Computed values

| crystal | symmetry | system | theory | remark | highest zone-center phonon [cm⁻¹] | experimental value |
|---|---|---|---|---|---|---|
| KSr2AsO | P4/mmm | - | SevenNet-l3i5+D3(BJ) (machine-learned potential) | without LO-TO splitting | 387 | - |
| Ba-Sr-Mg compound BaSrMg2 | P4/mmm, tetragonal | - | DFT (PBEsol) | without LO-TO splitting | 165 | - |
| In3Ga2As4Sb | R3m, rhombohedral | at a pressure of 1.5 GPa | optPBE-vdW | without LO-TO splitting | 247 | - |
| MgBeGeSiAs4 | I-4 | on the lattice of MnBeGeSiAs4 | r2SCAN meta-GGA | without LO-TO splitting | 487 | - |
| NaLaSSe | R3m, rhombohedral | - | PET-OMat-S (machine-learned potential) | without LO-TO splitting | 214 | - |
| Ni3Sn-type Sc3In | - | - | PET-OMat-S (machine-learned potential) | without LO-TO splitting | 227 | - |
| CO2 phase I | - | at a pressure of 4 GPa | DFT-LDA | without LO-TO splitting | 2403 | CO2 (alpha-CO2 (cubic), Pa-3): highest zone-centre phonon 2344 cm⁻¹ (film, 65 K, infrared transmission spectroscopy) |
| RbKNaAs | F-43m | - | DFT (PBEsol) | without LO-TO splitting | 140 | - |
| lutetium indium gallium nitride Lu2In3Ga3N8 | P3m1, trigonal | in the Sc2In3Ga3N8 lattice | PET-MAD-S 1.6 (machine-learned potential) | without LO-TO splitting | 718 | - |
| MnGe2SeTe2 | P3m1 | - | rVV10 | not the ground state; without LO-TO splitting | 167 | - |
| Sr2RuGa | R3m | at 4.5 GPa | rev-vdW-DF2 | without LO-TO splitting | 256 | - |
| Mn-Co-Pd compound MnCo5Pd2 | I4/mmm, tetragonal | - | r2SCAN meta-GGA | without LO-TO splitting | 295 | - |